{"formula": "CdAlGaS4", "sg": "C2", "xc": "DFT-r2SCAN", "a-axis length [Å]": 7.920, "b-axis lattice constant [Å]": 10.14, "cell length c [Å]": 5.600, "ρ_calc [g/cm³]": 3.522, "mean nearest-neighbour distance [Å]": 2.302, "mean bond length at the Ga site for 4-fold coordination [Å]": 2.286}
{"formula": "ordered Hf0.5Zr0.5Br4", "sg": "P2, #3", "xc": "PBE0", "calculated electronic band gap [eV]": 4.62}
{"formula": "SnGe", "sg": "P63/mmc", "xc": "r²SCAN+SOC", "remark": "doubtful: it includes the strain energy of another functional's geometry", "enthalpy of formation [eV atom⁻¹]": 0.31}
{"formula": "KLi2PS4", "sg": "I-42m, #121", "case": "neutral S-on-P antisite defect, 32 atoms/cell", "xc": "optB86b-vdW", "total magnetic moment per cell [μB]": 0.925, "maximum site-projected spin moment [μB]": 0.104}
{"formula": "zinc-blende GaAs", "sg": "F-43m", "case": "(110) surface, 8.1 Å film", "xc": "DFT (LDA)", "surface energy γ [J m⁻²]": 0.80, "measured": "surface energy = 0.86 J/m² (zinc-blende, (110) face)"}
{"formula": "Al3BN4", "sg": "P-42m, #111", "case": "neutral Al vacancy (site 1 of 2), biaxially strained by +2.4% in the (001) plane, cell of 32 atoms", "xc": "DFT-PBEsol", "total magnetic moment per cell [μB]": 3, "maximum site-projected spin moment [μB]": 0.418}
{"formula": "Na4SiGeO6", "sg": "Cm", "case": "neutral Na vacancy (site 2 of 4), 24-atom cell", "xc": "vdW-DF-cx", "total magnetic moment per cell [μB]": 1, "maximum site-projected spin moment [μB]": 0.269}
{"formula": "BaZnAsF", "sg": "P4/nmm, #129", "case": "(100) face, film thickness 4.2 Å", "xc": "DFT-PBEsol", "electron affinity [eV]": 2.93}
{"formula": "ScAlN2", "sg": "R-3m", "case": "(10-10) surface, 4.4 Å film", "xc": "RPBE", "IP [eV]": 3.29}
{"formula": "Co2NiSi6", "sg": "P-3m1, #164", "case": "(10-10) face, film thickness 6.5 Å", "xc": "DFT (LDA)", "work function Φ [eV]": 5.08}
{"formula": "MoTe2", "case": "neutral Te vacancy in a sheet, 36-atom cell", "xc": "DFT-r2SCAN", "remark": "doubtful", "electron affinity [eV]": 4.11}
{"formula": "double perovskite LiSr2ReO6", "sg": "I4/m, #87", "xc": "SevenNet-l3i5 (machine-learned potential)", "V/N [Å³ per atom]": 12.7}
{"formula": "ordered Mg0.25Zn0.75O", "sg": "Pm-3m, #221", "case": "neutral O vacancy (next to 6 Zn), 32 atoms/cell", "xc": "DFT-PBEsol", "calculated maximum gap around the Fermi energy [eV]": 1.570, "calculated gap between the highest occupied and lowest unoccupied levels [eV]": 1.570, "measured": "Mg0.25Zn0.75O (alloy, wurtzite, P63mc): band gap = 3.8 eV (film, 300 K, optical absorption)"}
{"formula": "fcc lanthanum trihydride", "xc": "DFT-PBE", "calculated electronic band gap [eV]": 0.00, "measured": "optical gap = 1.87 eV"}
{"formula": "TiTaSi4", "sg": "Amm2, #38", "case": "neutral Ti-on-Ta antisite defect, 30-atom cell, chemical potentials of the pure elements", "xc": "r²SCAN+D3(BJ)", "remark": "doubtful: it includes the strain energy of another functional's geometry", "formation energy [eV]": -0.98}
{"formula": "Sb2SSeTe", "sg": "P21/m", "case": "(010) surface, 4.1 Å film", "xc": "DFT-PBEsol", "mean nearest-neighbour distance [Å]": 2.550, "film thickness (nucleus to nucleus) [Å]": 3.110, "shortest interatomic distance [Å]": 2.419}
{"formula": "boron nitride", "sg": "P-6m2, #187", "xc": "DFT (LDA)", "V/N [Å³ per atom]": 8.7, "measured": "BN (F-43m): volume = 5.91 Å³/atom (diffraction)"}
{"formula": "potassium aurate", "sg": "P2_1/c, #14", "xc": "DFT-PBEsol", "remark": "doubtful", "enthalpy of formation [eV atom⁻¹]": -0.79}
{"formula": "TiPtSiGe", "sg": "Pmn2_1, #31", "case": "(100) face, film thickness 5.5 Å", "xc": "DFT-PBE", "surface energy γ [J m⁻²]": 1.50}
{"formula": "In2ScAlN4", "sg": "Cm, #8", "case": "(010) face, film thickness 8.6 Å", "xc": "HSEsol", "IP [eV]": 5.47}
{"formula": "MgScAlO4", "sg": "R3m, #160", "case": "(11-20) face, film thickness 4.9 Å", "xc": "revPBE", "calculated electronic band gap [eV]": 3.57}
{"formula": "fluorite-type cobalt disilicide", "sg": "Fm-3m, #225", "case": "neutral Si-on-Co antisite defect, in the cobalt-rich limit, using a cell of 24 atoms", "xc": "MACE-MPA-0 (machine-learned potential)", "formation energy [eV]": 3.65}
{"formula": "FeCu", "sg": "P4/mmm, #123", "xc": "EAM (force field)", "Hill shear modulus [GPa]": 34.03, "polycrystalline Young's modulus (Hill) [GPa]": 93.43, "Poisson's ratio (Hill)": 0.373, "longitudinal wave speed cL in a polycrystal [km s⁻¹]": 4.504, "aggregate shear-wave velocity VS [km s⁻¹]": 2.029, "Debye temperature (elastic) [K]": 297.6}
{"formula": "Ga2Al2GeO8", "sg": "Cm, #8", "xc": "DFT-PBE", "a-axis length [Å]": 12.16, "b-axis lattice constant [Å]": 2.995, "cell length c [Å]": 9.389}